Task: estimate the r²SCAN result for ScHf2Ir2PtBiSb2 [Imm2].
Answer: ΔE_f -1.02 eV atom⁻¹

Task: estimate the r²SCAN result for chalcopyrite-type LiPN2.
Answer: Debye-averaged speed of sound 6.60 km s⁻¹, max. P-wave velocity V_P over all directions 10.97 km s⁻¹, minimum sound velocity over all directions 4.40 km s⁻¹, acoustic impedance Z (polycrystal) 29.2 MRayl and minimum lattice thermal conductivity at room temperature (Cahill model) 1.72 W/m·K

Q: What does r²SCAN give for the (100) surface of SrAcGaTiO6 [P4/nmm]?
A: The γ_surf is 1.40 J m⁻².

Task: estimate the GGA-PBEsol result for V2Mo2Fe2Si5 [Ibam] (remark: the magnetic order is undecided).
Answer: maximum atomic magnetic moment μ_max 1.17 μ_B, spontaneous magnetization 0.00 T, magnitude of the spin polarization at the Fermi level 0.00 % and energy by which FM order is favored over the best competing order -2 meV per magnetic atom

Q: What does GGA-PBEsol give for LuGa3 [Pm-3m]?
A: The bulk elastic modulus is 79 GPa.

Task: estimate the r²SCAN result for LiGa2AsTe2 [Cmc2_1].
Answer: r2SCAN electronic dielectric constant 7.97

Task: estimate the r²SCAN result for K8LiTe [R3m].
Answer: mean atomic volume 63.2 Å^3/atom

Task: estimate the r²SCAN+U result for NaMnF3 [Pnma] (remark: without LO-TO splitting).
Answer: maximum zone-center phonon frequency (no LO-TO splitting) 468 cm⁻¹

Task: estimate the r²SCAN result for CaDy16ZrSe9S18 [P1].
Answer: volumetric mass density 5.48 g cm⁻³

Task: estimate the r²SCAN result for La4LuBiV6O24 [C2].
Answer: volumetric mass density 5.80 g cm⁻³, energy above the convex hull of competing phases 24 meV per atom and cohesive energy per atom 6.35 eV atom⁻¹

Task: estimate the HSEsol result for KCaBrCl4 [Pna2_1].
Answer: mean atomic volume 32.0 Å^3/atom

Task: estimate the r²SCAN result for La3Ir [Pnma].
Answer: maximum atomic magnetic moment μ_max 0.07 μ_B, spontaneous magnetization 0.06 T and magnitude of the spin polarization at the Fermi level 2 %

Q: What does a fit to the RPA's screening (on r²SCAN's bands) give for InGeSiP [Pmn2_1]?
A: The screening wavenumber is 1.21 Å⁻¹.

Task: estimate the r²SCAN result for Sm11Rh4Hg9 [Cmmm].
Answer: ΔE_f -0.69 eV atom⁻¹

Task: estimate the r²SCAN result for AlSi2C2N(10-10) surface [P6_3mc].
Answer: γ_surf 2.59 J m⁻²

Task: estimate the r²SCAN result for MgHg2 [I4/mmm].
Answer: mean atomic volume 21.7 Å^3/atom
In the lab, it shows a volume of 21.60 Å³/atom (diffraction).

Q: What does r²SCAN give for Sr4GeSiB4O14 [P-4]?
A: The ε_s is 10.0.

Q: What does r²SCAN give for PaFeBi [F-43m]?
A: The ΔE_f is -0.03 eV atom⁻¹.

Q: What does r²SCAN give for ThMnB4(041) surface [Pbam]?
A: The γ_surf is 2.05 J m⁻².

Q: What does HSE06+D3 give for δ-GaSe [P6_3mc]?
A: The mean atomic volume is 23.6 Å^3/atom.
Experiment gives GaSe (P63mc) a volume of 24.41 Å³/atom (diffraction).

Task: estimate the r²SCAN result for Fe3Pt2 [I4/mmm].
Answer: computed VBM–CBM gap 0.00 eV

Task: estimate the r²SCAN+rVV10 result for HgGe4Te5(01-11) surface [P3m1].
Answer: γ_surf 0.39 J m⁻²

Task: estimate the r²SCAN+U result for Li2CrO3 [C2/m].
Answer: bulk elastic modulus 131 GPa

Q: What does r²SCAN+rVV10 give for K2ZnTe2 [Ibam]?
A: The ΔE_f is -1.03 eV atom⁻¹.

Task: estimate the Boltzmann equation in r²SCAN+rVV10 result for CrGeS3 [R-3] (temperature: 300) (remark: without scattering by spins).
Answer: direction-averaged lattice thermal conductivity κ_L at room temperature from dispersion-corrected r2SCAN 20.4 W/m·K, r2SCAN BTE phonon thermal conductivity κ_ph in the direction of poorest heat conduction at room temperature 3.13 W/m·K and max-to-min anisotropy ratio of the phonon thermal conductivity at room temperature from r²SCAN BTE calculations 9.28

Q: What does r²SCAN give for K3Zn7TlSn6Sb10(11-20) surface [R3c] (a different cut) (remark: perhaps lowered by a distortion)?
A: The γ_surf is 0.41 J m⁻².

Task: estimate the HSE06 result for wolframite InTaO4 [P2/c] (remark: without LO-TO splitting).
Answer: maximum zone-center phonon frequency (no LO-TO splitting) 831 cm⁻¹
Measurements on it find a highest zone-centre phonon of 829 cm⁻¹ (powder, Raman scattering).

Q: What does r²SCAN give for NaGa4SiP3 [Cm]?
A: The volumetric mass density is 3.88 g cm⁻³, the energy above the convex hull of competing phases is 71 meV per atom, the cohesive energy per atom is 3.37 eV atom⁻¹ and the electronic DOS g(E_F) is 0.08 per eV per atom.

Q: What does r²SCAN give for Mg5Ga6O14 [C2/m]?
A: The bulk elastic modulus is 168 GPa.

Q: What does r²SCAN+rVV10 give for the (011) surface of (ClF2)(BF4) [Amm2] (remark: perhaps lowered by a distortion)?
A: The γ_surf is 0.31 J m⁻².

Q: What does r²SCAN give for Ba2PbTiO6 [Pmc21]?
A: The ΔE_f is -2.65 eV atom⁻¹.

Q: What does GGA-PBEsol give for Zr4Mo4Ge3C5 [P-3m1]?
A: The mean atomic volume is 13.6 Å^3/atom.